{"formula": "CdZnO2", "sg": "P3m1", "xc": "DFT-LDA", "remark": "doubtful: it includes the strain energy of another functional's geometry", "ΔEf [eV per atom]": -1.31}
{"formula": "BiIn2GaO6", "sg": "R3", "xc": "DFT-LDA", "atomic volume [Å³ per atom]": 12.2}
{"formula": "pyrochlore Bi2Sn2O7", "sg": "#227", "xc": "r2SCAN meta-GGA", "ρ_calc [g/cm³]": 8.466, "mean distance to the closest neighbouring atom [Å]": 2.133, "lattice parameter a [Å]": 10.64, "average Sn-site bond length (6 nearest neighbors) [Å]": 2.069}
{"formula": "trigonal AgCuRu", "sg": "#156", "case": "on the lattice of AgCuAl", "xc": "LDA (VWN)", "density of electronic states g(E) within roughly 0.2 eV on either side of the Fermi level [states/eV per atom]": 1.022, "average Fermi velocity [10⁵ m/s]": 3.541}
{"formula": "GaAlAsP", "sg": "Cm", "case": "+3% uniaxial strain along [100]", "xc": "DFT-LDA", "remark": "doubtful: the result may owe much to the strain of another method's geometry", "electron effective mass m* [m_0]": 0.12}
{"formula": "monoclinic WSSe", "sg": "#8", "case": "+3% uniaxial strain along [010]", "xc": "GLLB-SC", "computed VBM–CBM gap [eV]": 1.28, "experiment": "WSSe (P3m1): optical gap = 1.84 eV (film, 1 layer, photoluminescence band centre)"}
{"formula": "tetragonal CeAgCuGe2", "sg": "#119", "case": "+1% biaxial strain in the (001) plane", "xc": "GGA-PBE", "highest spin moment of any atom [μ_B]": 0.662, "ΔE vs. the undeformed cell [meV/atom]": 1.552, "⟨σ∥⟩ (tension positive) [GPa]": 1.232}
{"formula": "trigonal Sn2PtS6", "sg": "#164", "xc": "DFT-LDA", "remark": "doubtful: it includes the strain energy of another functional's geometry", "ΔEf [eV per atom]": -0.51}
{"formula": "Al2BN3", "case": "atomically thin sheet, +1% biaxial strain in its plane", "xc": "GGA-PBEsol", "lowest zone-centre optic mode frequency (negative when imaginary) [cm^-1]": 206.5}
{"formula": "monoclinic La2MnSnO6", "sg": "#12", "case": "-2% uniaxial strain along [100]", "xc": "GGA-PBEsol", "computed VBM–CBM gap [eV]": 0.66}
{"formula": "hexagonal Ba3P", "sg": "#193", "case": "at 6 GPa", "xc": "GGA-PBEsol", "atomic volume [Å³ per atom]": 31.0}
{"formula": "tetragonal Ta2CuNiAl8", "sg": "#123", "xc": "EAM (force field)", "remark": "without LO-TO splitting", "maximum zone-center phonon frequency (no LO-TO splitting) [cm^-1]": 298}
{"formula": "HfZr3O8", "sg": "P-4m2", "case": "-4.5% biaxial strain in the (001) plane, other dimensions held", "xc": "HSE06@PBE", "computed VBM–CBM gap [eV]": 6.29}
{"formula": "orthorhombic Ge7C", "sg": "#38", "xc": "GFN1-xTB (tight binding)", "atomic volume [Å³ per atom]": 21.5}
{"formula": "Rb4ZrPtBr12", "sg": "P-3m1", "xc": "GGA-PBEsol", "ΔEf [eV per atom]": -1.45}
{"formula": "W2GeSi3", "sg": "Amm2", "case": "+2% uniaxial strain along [100], other dimensions held", "xc": "GGA-PBE", "remark": "doubtful: the k-mesh, or the interpolation on it, may be too coarse", "density of electronic states g(E) within roughly 0.2 eV on either side of the Fermi level [states/eV per atom]": 0.130}
{"formula": "GeSiAs2O", "sg": "Cc", "case": "-1.2% biaxial strain in the (100) plane", "xc": "PET-MAD-S 1.6 (machine-learned potential)", "atomic volume [Å³ per atom]": 20.4}
{"formula": "cubic NaHgCl3", "sg": "#221", "xc": "PET-MAD-S 1.6 (machine-learned potential)", "atomic volume [Å³ per atom]": 28.7}
{"formula": "HfZrCN", "sg": "P4/mmm", "xc": "BLYP", "atomic volume [Å³ per atom]": 12.8}
{"formula": "orthorhombic Nd2PtO4", "sg": "#69", "xc": "HSE06 hybrid DFT", "net spin moment [μ_B/atom]": 0.00}
{"formula": "Cd3ZnPbSeTe4", "sg": "C222", "case": "on the lattice of Cd3ZnHgSeTe4", "xc": "rSCAN", "electron effective mass m* [m_0]": 0.20}
{"formula": "tetragonal Cu2HgSiSe4", "sg": "#82", "case": "-2.4% biaxial strain in the (001) plane", "xc": "GGA-PBEsol", "computed VBM–CBM gap [eV]": 0.00}
{"formula": "monoclinic In2AlN2As", "sg": "#6", "xc": "GGA-PBEsol", "lattice parameter a [Å]": 6.356, "b [Å]": 3.544, "c-axis length [Å]": 9.030, "ρ_calc [g/cm³]": 5.881, "mean distance to the closest neighbouring atom [Å]": 2.130, "β angle of the conventional unit cell [degrees]": 93.38}
{"formula": "GeSi2O6", "sg": "C222", "case": "+1.6% uniaxial strain along [001], other dimensions held", "xc": "HSE06@PBE", "computed minimum vertical band gap [eV]": 6.273}
{"formula": "RbOs2O6", "sg": "Fd-3m", "xc": "GGA-PBEsol", "density of electronic states g(E) within roughly 0.4 eV on either side of the Fermi level [states/eV per atom]": 0.616}
{"formula": "Ta3Nb3Br16", "sg": "Cm", "case": "+0.5% biaxial strain in the (001) plane", "xc": "PBE+D3(BJ)", "longest Nb bond length in the first coordination shell [Å]": 2.862, "(001) out-of-plane strain [%]": -0.211}
{"formula": "Sb3V3N8", "sg": "Pm", "xc": "GGA-PBEsol", "computed minimum vertical band gap [eV]": 0.737}
{"formula": "L12 CuNi3", "case": "at 6 GPa", "xc": "r2SCAN meta-GGA", "remark": "doubtful", "net spin moment [μ_B/atom]": 0.42}
{"formula": "monoclinic SnAl6", "sg": "#12", "xc": "GGA-PBEsol", "ΔEf [eV per atom]": 0.07}
{"formula": "HfTi2TaSi4", "sg": "Pmmm", "xc": "r2SCAN meta-GGA", "lattice parameter a [Å]": 3.651, "b [Å]": 4.542, "c-axis length [Å]": 7.520, "ρ_calc [g/cm³]": 7.559, "mean distance to the closest neighbouring atom [Å]": 2.597, "d_min(Si–first shell) [Å]": 2.565}
{"formula": "hexagonal WMoSe4", "sg": "#187", "xc": "PBE+D3(BJ)", "total (electronic + ionic) dielectric constant": 14.0}
{"formula": "InSbS3", "case": "atomically thin sheet, on the lattice of InSbSe3", "xc": "HSE06@PBE", "computed VBM–CBM gap [eV]": 1.22}